Simulation summary

* trigonal Ga4 N3 P1 (P3m1), Zn-for-Ga substitution (ZnGa) (site 2 of 4), 1 in 16: PET-OMat-S (machine-learned potential) substitution energy 0.31 eV
* trigonal Mo1 S1 Se1 (P3m1): vdW-DF-C09 calculated widest gap near the Fermi level 0.591 eV, calculated gap between filled and empty levels 0.591 eV [experiment: Mo1 S1 Se1 (P3m1): optical gap = 1.78 eV (film, 1 layer, 0 K, photoluminescence of the neutral exciton)]
* orthorhombic O6 Pt3 Zn1 (Cmmm), neutral O vacancy (VO) (4-fold site), 30-atom cell, from the pure elements: SevenNet-l3i5 (machine-learned potential) formation energy 2.43 eV
* tetragonal Al4 Cu1 Ir1 (I422): MACE-MPA-0 (machine-learned potential) elastic constant C44 55.35 GPa
* In2GaAs3 (Cm), neutral As vacancy (site 1 of 6), 36-atom cell, from the pure elements: PBE (remark: doubtful) formation energy 2.09 eV
* hexagonal Cu2 I1 N2 Sc1 (11-20) surface (P-6m2), 8.1 Å film: r2SCAN work function 4.58 eV
* orthorhombic Al1 Ga1 In1 P3 (010) surface (Imm2), 7.9 Å film: PBEsol electron affinity 4.25 eV
* cubic Br6 Cs1 Rb1 Te1 (F-43m): SCAN volume 36.0 Å³/atom
* monoclinic Hf2 O2 S1 Te1 (P2_1): MACE-MPA-0 (machine-learned potential) shear modulus (Hill average) 36.48 GPa, Young's modulus (Hill average) 98.94 GPa, highest zone-centre vibration of the computed cell 457.5 cm⁻¹, Poisson's ratio (Hill average) 0.356, longitudinal speed of sound in a polycrystal 4.245 km/s, transverse speed of sound in a polycrystal 2.007 km/s
* face-centered cubic cobalt metal, substitutional Ru atom (RuCo), 6.25% Ru: PBE density of states within about 0.4 eV of the Fermi level 1.213 states/eV per atom, spin polarisation near the Fermi level -53.70 %, net spin moment of the cell 26.43 μB, largest spin moment on one atom 1.845 μB
* orthorhombic Hf1 S4 Sn1 (Imma): r2SCAN volume 23.4 Å³/atom
* rhombohedral Se6 Sn2 Ti1 (R-3): LDA density of states within about 0.2 eV of the Fermi level 0.481 states/eV per atom
* rhombohedral ordered Ge0.875Si0.125 (R3): GFN1-xTB (tight binding) density of states within about 0.4 eV of the Fermi level 0.196 states/eV per atom
* rhombohedral ordered LiTa0.5Nb0.5O3 (R3), Mn-for-Li substitution (MnLi) (site 1 of 2), 1 in 8: SCAN (remark: doubtful: it includes the strain energy of another functional's geometry) substitution energy 2.58 eV
* CsRbI2, (11-20) film, about 11 Å thick ({110} on the underlying cubic axes): r2SCAN electron affinity 1.38 eV
* tetragonal ordered HfSn0.5Si0.5O4 (I-4m2), Ge-for-Sn substitution (GeSn), 1 in 4: LDA (remark: doubtful) substitution energy -1.93 eV